DFT results

[WC] Tl3AsSe3 (thallium arsenic selenide) in R3m, #160, under biaxial strain of +1% in the (10-10) plane: direction-averaged hole mass m_h (harmonic mean) = 0.419 m_0, strain energy = 0.662 meV per atom, mean in-plane normal stress in the tension-positive convention = 0.350 GPa
[r²SCAN] Se3 Sn1 Zr1 in R3m, #160: atomic volume = 30.3 A^3/atom
[PBE] Al1 Ga5 N6 in P31m, #157, [11-20] axis strained uniaxially by +1%: direction-averaged hole mass m_h (harmonic mean) = 0.451 m_0, strain energy = 0.988 meV per atom, uniaxial tensile stress (negative in compression) = 2.822 GPa
[PBEsol] Ca6As2Cl3Br3 in P4mm: atomic volume = 27.6 A^3/atom
[PBEsol] Hf1 O6 Pb2 Zr1 in Fm-3m, #225: atomic volume = 14.1 A^3/atom
[PBEsol] LiMgAs in P4/nmm: G_VRH = 38.81 GPa, Hill Young's modulus E_H = 93.50 GPa, single-crystal elastic constant C11 = 111.0 GPa, single-crystal elastic constant C12 = 26.80 GPa, single-crystal elastic constant C13 = 24.92 GPa, single-crystal elastic constant C33 = 99.87 GPa
[r²SCAN] Ni1 Ru1 Si2 in P21, #4, [010] axis strained uniaxially by +2%: cell parameter a = 4.531 Å, b-axis length = 4.705 Å, unit-cell parameter c = 4.538 Å, density = 7.412 g/cm^3, average nearest-neighbor distance = 2.360 Å, smallest first-neighbour distance of nickel = 2.340 Å
[PBE] lonsdaleite-type tin: compression modulus = 36 GPa [experiment: Sn (I41/amd): bulk modulus 52 GPa (commercial purity)]
[GFN1-xTB (tight binding)] ordered W0.5Mo0.5Se2 in P-6m2, #187, under biaxial strain of +2% in the (0001) plane (remark: doubtful: it relaxed to a cell whose proportions differ from the given one's by over 8%): lowest zone-center optical phonon frequency (negative if imaginary) = 18.10 cm^-1
[PBEsol] LaCuOTe (lanthanum copper oxytelluride) in P4/nmm, #129 (remark: without LO-TO splitting): top zone-centre optical mode = 403 cm^-1
[PBEsol] Ga7AlP8 in P-4m2, +2.4% biaxial strain in the (001) plane, other dimensions held: average nearest-neighbor distance = 2.394 Å, smallest first-neighbour distance of gallium = 2.394 Å, longest Ga–neighbour distance in the first coordination sphere = 2.397 Å
[PET-OMAD-S (machine-learned potential)] Pb2SiSe4 in P21/c, +1.5% biaxial strain in the (001) plane, other dimensions held: strain energy = 1.407 meV per atom, mean in-plane normal stress in the tension-positive convention = 0.484 GPa
[r²SCAN] C (carbon), 2D sheet, biaxially strained in plane by +0.5%: WF = 4.30 eV
[WC] CsCl-type cesium bromide, under biaxial strain of +2.4% in the (110) plane: computed smallest direct gap = 4.298 eV [experiment: unstrained CsBr (Pm-3m): band gap 7.3 eV]
[GFN1-xTB (tight binding)] ordered Ge0.2Si0.8 in R3m, #160, [0001] axis strained uniaxially by +2%: strain energy = 3.672 meV per atom, uniaxial tensile stress (negative in compression) = 2.612 GPa
[PBE] TiN (titanium nitride), keeping the HfN lattice: single-crystal elastic constant C44 = 127.8 GPa, Voigt-Reuss-Hill Poisson ratio ν_VRH = 0.155, polycrystalline longitudinal sound velocity = 7.275 km/s, polycrystalline transverse sound velocity = 4.646 km/s, Debye temperature from elastic constants = 670.5 K [experiment: unstrained TiN (cubic, Fm-3m): Poisson's ratio 0.19; unstrained TiN (rock-salt (B1), Fm-3m): Debye temperature 636 K]
[rigid-ion Morse (force field)] ordered Mg0.5Zn0.5O in R-3m, #166, [11-20] axis strained uniaxially by +1% (remark: without LO-TO splitting): top zone-centre optical mode = 705 cm^-1
[r²SCAN] S2 Se1 Sn4 Te1 in C2/m, #12: atomic volume = 27.0 A^3/atom
[PBE] O6 Pb2 Sn1 Ti1 in Pmm2, #25: direction-averaged hole mass m_h (harmonic mean) = 0.614 m_0
[PBEsol] purple plague (AuAl2), at 20 gigapascals: atomic volume = 15.9 A^3/atom [experiment: AuAl2 (Fm-3m) at ambient pressure: volume 18.00 Å³/atom (diffraction)]
[PBE+D3] ZnSnCSe in I212121: compression modulus = 78 GPa
[LDA] Hg1 Li1 P1 in F-43m, #216, under biaxial strain of +2% in the (111) plane (remark: without LO-TO splitting): top zone-centre optical mode = 274 cm^-1
[PBEsol] BaAl2ZrO6 in R32: atomic volume = 10.7 A^3/atom
[MACE-MPA-0 (machine-learned potential)] CuPt-ordered InGaAs2 in R3m, -2% biaxial strain in the (0001) plane: strain energy = 7.550 meV per atom, mean in-plane normal stress in the tension-positive convention = -2.322 GPa